Computed values

Task: estimate the HSE06 hybrid DFT result for Ge3S2Se3Te (space group P3m1, No. 156).
Answer: theoretical band gap Eg 0.00 eV

Measurements on CO (cubic, P213) at ambient pressure find a = 5.64 Å. Measurements on CO (α, P213) at ambient pressure find a density of 1.028 g/cm³ (21 K).
Q: What does HSE06+D3 give for alpha-CO (at 1.5 GPa)?
A: The a-axis length is 5.216 angstrom, the calculated density is 1.311 g/cm³, the avg. NN distance rNN is 1.130 angstrom, the shortest bond length from O to its first coordination sphere is 1.130 angstrom and the maximum distance from O to its first-shell neighbors is 1.130 angstrom.

Task: estimate the HSE06 hybrid DFT result for Ta3NbAs2P2 (space group Cm, No. 8) (remark: doubtful: it includes the strain energy of another functional's geometry).
Answer: Nb2AsP–Ta2AsP mixing energy (Cm endmembers as reference) -0.380 meV/atom

Task: estimate the HISS result for BaSnN2 (space group P4/nmm, No. 129).
Answer: theoretical lowest direct band-gap energy E_dir 1.643 eV

Q: What does r2SCAN meta-GGA give for Nb2Si3C5 (space group P3m1)?
A: The electronic DOS in a window of about ±0.2 eV centered on the Fermi energy is 0.353 states/eV per atom.

Task: estimate the r2SCAN meta-GGA result for Ti2VNi (space group P4/mmm).
Answer: atomic volume 14.1 Å³/atom

Task: estimate the HSE06 hybrid DFT result for MoIr2Al (space group P4/mmm).
Answer: theoretical band gap Eg 0.00 eV

Task: estimate the HSE06 hybrid DFT result for Ba5Se4Te (space group Immm).
Answer: polycrystalline transverse sound velocity 2.079 km s⁻¹ and Debye temperature from elastic wave velocities 204.5 K

When GeS (Pnma) is measured, the volume is 20.48 Å³/atom (diffraction).
Task: estimate the rVV10 result for GeS (space group Cmcm, No. 63).
Answer: atomic volume 24.8 Å³/atom

Q: What does DFT (PBEsol) give for CdCu3O4 (space group R3m, No. 160)?
A: The atomic volume is 12.1 Å³/atom.

Q: What does HSE06+BSE give for SrO2 (space group Immm) (at 10 GPa)?
A: The binding energy of the lowest Q = 0 exciton is 1.828 eV and the refractive index at λ = 589 nm from the Bethe–Salpeter equation is 1.813.

Q: What does r2SCAN meta-GGA give for BaGa2SiIn (space group Fmm2, No. 42) (remark: doubtful: it includes the strain energy of another functional's geometry)?
A: The BaGa3In–BaSi3In mixing energy (I4mm endmembers as reference) is -19.11 meV/atom.

As measured, AgInTe2 (I-42d) at ambient pressure has a volume of 33.02 Å³/atom (diffraction).
Task: estimate the rMS-RPBEl result for chalcopyrite AgInTe2 (at 1 GPa).
Answer: atomic volume 33.5 Å³/atom

Q: What does DFT (PBEsol) give for LuRhH6 (space group R-3m)?
A: The elastic stiffness coefficient c13 is 52.46 GPa, the elastic stiffness coefficient c33 is 142.8 GPa, the elastic stiffness coefficient c44 is 39.00 GPa, the isotropic Poisson ratio (VRH) is 0.263, the longitudinal sound velocity vl (polycrystalline) is 4.493 km s⁻¹ and the polycrystalline transverse sound velocity is 2.547 km s⁻¹.

Task: estimate the r2SCAN meta-GGA result for NaHf2N3 (space group P-3m1, No. 164).
Answer: theoretical lowest direct band-gap energy E_dir 3.038 eV

Q: What does BEEF-vdW give for Heusler ScPd2In (space group Fm-3m, No. 225) (remark: without LO-TO splitting)?
A: The highest Γ-point phonon frequency is 196 cm-1.

Task: estimate the DFT (PBEsol) result for Ti3Si4C7 (space group R3m, No. 160) (+2% biaxial strain in (10-10), no Poisson relaxation).
Answer: lowest zone-centre optic mode frequency (negative when imaginary) 47.34 cm-1

Q: What does r²SCAN+SOC give for Na3CdF6 (space group R3)?
A: The formation energy from the elements is -2.47 eV per atom.

Task: estimate the HSE06 hybrid DFT result for RbLuTe2 (space group R-3m, No. 166).
Answer: theoretical lowest direct band-gap energy E_dir 2.963 eV

Q: What does HSE06 hybrid DFT give for Ca4LaYSe6 (space group C2/m)?
A: The theoretical band gap Eg is 0.00 eV.

Task: estimate the DFT (PBEsol) result for Cd5S3Te2 (space group I-4m2, No. 119).
Answer: atomic volume 28.2 Å³/atom

Task: estimate the r2SCAN meta-GGA result for Si3Ge2Sn (space group I-4m2, No. 119) (uniaxially strained by +2.4% along [001]).
Answer: mean transverse strain ε_trans -0.622 %

Q: What does PET-MAD-S 1.6 (machine-learned potential) give for Ti2In2N (space group R-3m, No. 166)?
A: The formation energy from the elements is -0.99 eV per atom.

Task: estimate the r2SCAN meta-GGA result for Ti4WRu3 (space group P4/mmm, No. 123).
Answer: atomic volume 14.8 Å³/atom